Crystal & Symmetry & System & Theory & Remark & Result & experimental value \\
\hline
InGaP$_{2}$ & Pmc2$_{1}$ & Pm order with 67% unlike pairs & HSE06 & - & calculated bandgap 1.69 eV & InGaP2 (phase not stated): band gap 1.83 eV (p-type layer in tandem cell) \\
hexagonal La2O2S & P-3m1 & +2.4% biaxial strain in the (10-10) plane & PBEsol & - & lowest optical phonon frequency at Γ (imaginary shown as negative) 98.18 1/cm; average electronic part of the relative permittivity 5.357; mean long-wavelength refractive index 2.315 & unstrained La2O2S (P-3m1): electronic permittivity 4.67, refractive index 2.21 \\
KLaZr$_{2}$O$_{6}$ & Pmma & - & vdW-DF-C09 & doubtful: it includes the strain energy of another functional's geometry & ΔE$_{f}$ -3.51 eV/atom & - \\
3R-MoS$_{2}$ & - & - & PET-OMat-S+D3(BJ) (machine-learned potential) & - & volume 17.5 Å³ per atom & volume 17.61 Å³/atom (diffraction) \\
LaPtBi & P-6m2 & at 2 GPa & WC & - & density of states within about 0.2 eV of the Fermi energy 0.533 states/eV per atom; average Fermi velocity 3.953 10⁵ m/s & - \\
SnGeBi4Te8 & C2/m & -1.5% biaxial strain in the (001) plane & PBEsol & - & density of states within about 0.4 eV of the Fermi energy 0.449 states/eV per atom & - \\
Ta2Nb3N5 & P-6m2 & -2.25% biaxial strain in the (0001) plane & r2SCAN & without LO-TO splitting & highest Γ-point phonon frequency 660 1/cm & - \\
In2PSb & P3m1 & at 3 GPa & LDA & - & a-axis length 4.255 Å; unit-cell edge length c 7.060 Å; crystallographic density D$_{x}$ 5.735 g cm⁻³; average nearest-neighbor distance 2.561 Å & - \\